DFT results

We ran hybrid DFT (HSE06) on SrSiF6 (R-3) and found that its theoretical band gap is 9.52 eV.

We ran HISS+SOC on SbSeCl (Pm) and found that its theoretical band gap is 1.31 eV.

When intermetallic Co2Pt2Fe (Imm2) is calculated with SCAN+rVV10, the theoretical band gap is 0.00 eV.

We ran HSE06@PBE on defect chalcopyrite CdAl2Se4 (I-4) (+0.8% biaxial strain in the (001) plane) and found that its theoretical band gap is 2.91 eV. Experimentally, CdAl2Se4 (I-4) has an optical gap of 2.95 eV (assuming a direct transition, at room temperature, by optical transmittance and reflectance, on a single crystal).

We ran hybrid DFT (HSE06) on magnesium vanadium oxide (MgV2O5) (Cmcm) (+1.12% shear strain between [001] and [100]) and found that its theoretical band gap is 3.48 eV.

We ran HSE06+D3(BJ) on C26H26Br2N2Te3 (P-1) and found that its theoretical band gap is 1.45 eV.

We ran hybrid DFT (HSE06) on LiNbO3-type ZnSnO3 (R3c) (-0.75% biaxial strain in the (11-20) plane) and found that its theoretical band gap is 3.20 eV. Experiment gives unstrained ZnSnO3 (R3c) a band gap of 3.4 eV.

When lanthanum zirconium niobium oxide (LaZrNbO6) (P-31c) is calculated with DFT (PBEsol), the theoretical band gap is 3.80 eV.